DFT results

Within DFT-HSE06, Cd4ZnHgTe6 (P1) is found to have a D_calc of 5.995 g cm⁻³, a mean nearest-neighbour (NN) spacing of 2.766 Å, a lattice parameter a of 7.949 Å, a cell parameter along the b axis of 7.946 Å, a c lattice constant of 7.953 Å and an average distance between Hg and its 4 nearest neighbours of 2.832 Å.

Within DFT-r2SCAN, WMo2CrN4 (P-6m2) is found to have a lattice parameter a of 2.807 Å and a c lattice constant of 11.20 Å.

A (100) slab of LaAgOSe (P4/nmm) (t_film = 6.1 Å) was studied in DFT-r2SCAN, where its specific surface energy equals 0.94 J/m².

Within OFR2, a neutral palladium interstitial in LaPd8Cu4 (C2/m) (supercell size: 26 atoms, reference: pure elements) (remark: doubtful: it includes the strain energy of another functional's geometry) is found to have a ΔEf of 1.80 eV.

Within r²SCAN+D3(BJ), Sn2TiS4Se2 (C2/m) is found to have an average distance between Se and its 3 nearest neighbours of 2.610 Å.

Within DFT-PBEsol, neutral antisite manganese on the palladium sublattice (next to 2 Mn and 10 Pd) in MnPd8 (I4/mmm) (27-site supercell) is found to have a mean outward relaxation of the nearest neighbours around the defect of -0.016 Å and a largest atomic shift in the host crystal of 0.093 Å.

A neutral Bi-on-Br antisite in a sheet of BiSeBr (36-atom cell) was studied in sX-LDA (remark: doubtful), where its ionization potential (IP) equals 6.11 eV.

MgGaAlSe2Te2 (C2) was studied in revM06, where its V/N equals 28.8 Å³ per atom.

A (110) slab of Au7Ag2In2 (C2/m) (t_film = 18.6 Å) was studied in r²SCAN+SOC (remark: doubtful: it includes the strain energy of another functional's geometry), where its specific surface energy equals 0.92 J/m².

A zinc-on-aluminum substitution in GaAl2P2Sb (I-4m2) (on 1 of 10 sublattice sites) was studied in r²SCAN+D3(BJ)-ATM (remark: doubtful), where its M_tot per cell equals 0.476 μ_B and its maximum atom-resolved spin moment equals 0.068 μ_B.

Within DFT-PBEsol, the (010) surface of SnSiO4 (Cmmm) (12.9 Å film) is found to have an ionization potential (IP) of 7.33 eV.

SrAg2GeS4 (I222) was studied in DFT-PBEsol, where its Debye temperature from elastic wave velocities equals 231.6 K.

A two-dimensional (2D) nanosheet of Sb2SSeTe (C2/m) (3L) was studied in DFT (LDA), where its conduction band minimum below the vacuum level equals 4.94 eV.

Measurements on Co2Al5 (P63/mmc) find a formation enthalpy of -290 kJ/mol (experimental value quoted from de Boer et al.). Within r²SCAN+rVV10, Co2Al5 (P63/mmc) is found to have a formation energy per atom of -0.41 eV/atom.

Within optPBE-vdW, the (10-10) surface of UOs2 (P63/mmc) (9.3 Å film) is found to have a computed VBM–CBM gap of 0.00 eV.

A neutral strontium interstitial in BaSrSiO4 (P21/m) (supercell size: 56 atoms, reference: pure elements) was studied in r²SCAN+D4, where its ΔEf equals 5.24 eV.

Within PBEsol+D3, a (11-20) slab of BaCdOS (P63mc) (t_film = 8.3 Å) is found to have a conduction band minimum below the vacuum level of 2.03 eV.

Co2Pt3Ni2 (R3m) was studied in DFT-r2SCAN, where its average DOS within approximately ±0.4 eV of the Fermi level equals 0.927 states/eV per atom, its spin polarisation near the Fermi level equals -63.63 % and its maximum atom-resolved spin moment equals 2.032 μ_B.

Within DFT-PBEsol, Ga12Sn3Sb6Te2S (Fmm2) is found to have a V/N of 28.3 Å³ per atom.

Cu3Ge (P63/mmc) was studied in AM05, where its average DOS within approximately ±0.4 eV of the Fermi level equals 0.266 states/eV per atom.

Within PET-OMAD-S (machine-learned potential), NbVInC (P-3m1) is found to have a formation energy per atom of -0.46 eV/atom.

TaNb2C2 (R-3m) was studied in rev-vdW-DF2 (remark: doubtful: it includes the strain energy of another functional's geometry), where its formation energy per atom equals -0.65 eV/atom.

Within sX-LDA, a (010) slab of Al3As2Sb (Pmn21) (t_film = 12.4 Å) is found to have a computed VBM–CBM gap of 1.10 eV.

HfTaSe (P4/nmm) was studied in rVV10, where its V/N equals 20.7 Å³ per atom.

ordered Ba0.75Sr0.25O (Amm2) was studied in optPBE-vdW, where its formation energy per atom equals -2.73 eV/atom.

Neutral hydrogen at an interstitial site in Y4Pd3Ge (Pmm2) (32-site supercell) was studied in DFT-r2SCAN, where its largest atomic shift in the host crystal equals 0.124 Å.

A (10-10) slab of Hf3Cu4Si2 (P-62m) (t_film = 21.6 Å) was studied in DFT-HSE06 (remark: doubtful: it includes the strain energy of another functional's geometry), where its specific surface energy equals 2.37 J/m².

TiNiGe (P-62m) was studied in DFT-HSE06, where its K0 equals 174 GPa.

Ba2PdSe (R-3m) was studied in DFT-PBEsol (remark: without LO-TO splitting), where its highest optical phonon frequency at Γ equals 120 cm⁻¹.

Within mBJ, Ca3MgS2O2 (Cmmm) is found to have an electron band mass of 0.54 mₑ.

A (10-11) slab of BaGa3 (P63/mmc) (t_film = 3.6 Å) was studied in DFT-PBEsol, where its specific surface energy equals 0.63 J/m².

Neutral antisite bismuth on the silver sublattice (site 2 of 2) in MgAg6Bi (P-6m2) (24-site supercell) was studied in TM, where its average DOS within approximately ±0.4 eV of the Fermi level equals 0.312 states/eV per atom.